indium tribromide (C2/m, monoclinic) (gap: G0W0, wavelength: 230, thickness: 500) was studied in derived from G0W0@r²SCAN, where its theoretical band gap by G0W0 equals 4.61 eV.

Ge₂Hf₂SeTe₅ (Cm, monoclinic) (gap: G0W0, wavelength: 1064, thickness: 500) was studied in derived from G0W0@r²SCAN, where its theoretical band gap by G0W0 equals 0.67 eV.

NbTeI (R3m) was studied in derived from G0W0@r²SCAN, where its theoretical band gap by G0W0 equals 1.01 eV.

Within derived from G0W0@r²SCAN, LaOS (C2/m, monoclinic) is found to have a theoretical band gap by G0W0 of 3.87 eV. When LaOS (Cmce) is measured, the optical gap is 2.56 eV (the onset of absorption within the sulphur pairs, at an unstated temperature, by diffuse reflectance, on a powder).